Simulation summary

At the HISS level, a (001) slab of ZnWO$_4$ [#14] (film thickness 5.1 Å) shows an electron affinity (EA) of 4.05 eV.

At the r2SCAN level, the (001) surface of BaSnS3 [Pnma] (21.8 Å film) shows an electron affinity (EA) of 3.74 eV.

At the HSE06 level, a (001) slab of CdSe [#136] (film thickness 4.3 Å) shows an electron affinity (EA) of 3.35 eV. As measured, CdSe (P63mc) has an electron affinity of 4.87 eV (photoemission ionisation energy minus band gap).

At the r2SCAN level, a (11$\bar{2}$0) slab of MgLaCuP$_2$ [#156] (film thickness 8.2 Å) shows an electron affinity (EA) of 2.75 eV.

At the vdW-DF-cx level, the (110) surface of TlInF3 [C2/m] (8.4 Å film) shows an electron affinity (EA) of 3.29 eV.

At the HSE12 level, a (001) slab of Ag$_2$SO$_3$ [#14] (film thickness 9.4 Å) shows an electron affinity (EA) of 2.73 eV.

According to r2SCAN, a neutral Te-on-S antisite in a sheet of In3Ga3STe5 (60-atom cell) (remark: doubtful) has an electron affinity (EA) of 3.83 eV.

At the HSE03 level, the (10-10) surface of RbAgF2 [R-3m] (3.5 Å film) shows an electron affinity (EA) of 2.30 eV.

At the HISS+SOC level, a (11$\bar{2}$0) slab of ordered AlAs$_{0.6}$Sb$_{0.4}$ [#160] (film thickness 6.2 Å) shows an electron affinity (EA) of 4.85 eV.

At the HISS level, a (010) slab of Ag$_2$TeS$_2$Se [#36] (film thickness 8.4 Å) shows an electron affinity (EA) of 3.75 eV.

At the PBEsol level, a (010) slab of MgZn$_2$Se$_2$Te [#8] (film thickness 8.3 Å) shows an electron affinity (EA) of 3.60 eV.

According to LDA, a (101) slab of Zr$_2$N$_2$O [#139] (film thickness 11.3 Å) has an electron affinity (EA) of 3.29 eV.

At the SCAN+rVV10 level, a sheet of Bi3InSb2Te9 (remark: doubtful) shows an electron affinity (EA) of 4.57 eV.

At the HSE12s level, a (11-20) film of In4P3Sb (about 11 Å thick ({110} on the underlying cubic axes)) shows an electron affinity (EA) of 4.01 eV.

At the vdW-DF3-opt1 level, a (100) slab of Cd$_2$HgS$_2$Te [#119] (film thickness 4.3 Å) shows an electron affinity (EA) of 4.35 eV.

According to r2SCAN, the (11-20) surface of ULa2O6 [P-3m1] (7.8 Å film) has an electron affinity (EA) of 2.96 eV.

At the HSE06+D3(BJ) level, a 2D sheet of ScTaO$_4$ [#10] (2 ML) shows an electron affinity (EA) of 3.95 eV.

According to HSE06, a (10$\bar{1}$0) slab of Ge$_5$Si [#189] (11.9 Å slab, dangling bonds saturated with H) has an electron affinity (EA) of 3.24 eV.

At the PBEsol level, a sheet of Pt2S3Se (remark: doubtful) shows an electron affinity (EA) of 4.74 eV.

According to r2SCAN, a (10$\bar{1}$0) slab of Sc$_2$S$_3$ [#167] (film thickness 5.5 Å) has an electron affinity (EA) of 4.81 eV.

According to HISS, a (100) slab of Ba$_2$CuGe$_2$O$_7$ [#113] (film thickness 12.7 Å) has an electron affinity (EA) of 2.40 eV.

According to r2SCAN, a (100) slab of KAg$_2$SbSe$_4$ [#121] (film thickness 14.0 Å) has an electron affinity (EA) of 4.19 eV.

According to r2SCAN, a (110) slab of Cs$_2$GeBr$_6$ [#225] (film thickness 11.3 Å) has an electron affinity (EA) of 5.27 eV.

At the HSE12 level, a (11$\bar{2}$0) slab of Pb$_3$Sn$_2$Se$_5$ [#166] (film thickness 4.3 Å) shows an electron affinity (EA) of 3.09 eV.